Simulation summary

SrCaSn (Pnma, no. 62) | PBE | theoretical band gap: 0.22 eV
Fe2B (101) (I4/mcm, no. 140), film thickness 8.0 Å | LDA | density of states N(E) averaged over approximately EF ± 0.2 eV: 0.785 states/eV per atom | spin polarisation of the electronic states near the Fermi level: -30.45 % | maximum local spin moment: 2.636 Bohr magnetons
Ir2AgCu2Al5 (Cm, no. 8) | r2SCAN | density of states N(E) averaged over approximately EF ± 0.4 eV: 0.333 states/eV per atom
GaInN2 (P3m1), neutral N interstitial, 36-atom cell, from the pure elements | r2SCAN | ΔEf: 3.22 eV
Pt2SSe3 (Pm, no. 6) | r2SCAN | density of states N(E) averaged over approximately EF ± 0.2 eV: 0.139 states/eV per atom
Ti4NbRu5 (P4/m) | LDA (remark: doubtful: it includes the strain energy of another functional's geometry) | enthalpy of formation: -0.66 eV atom⁻¹
CdSiAs2 (R3m, no. 160) | PBE+D3(BJ) | theoretical band gap: 0.00 eV; vs measured: CdSiAs2 (I-42d): band gap = 1.6 eV
Si6Ge5Sn (P3m1, no. 156), substitutional B impurity at the Si site (site 3 of 6), 1/18 substitution | GFN1-xTB (tight binding) | density of states N(E) averaged over approximately EF ± 0.4 eV: 0.130 states/eV per atom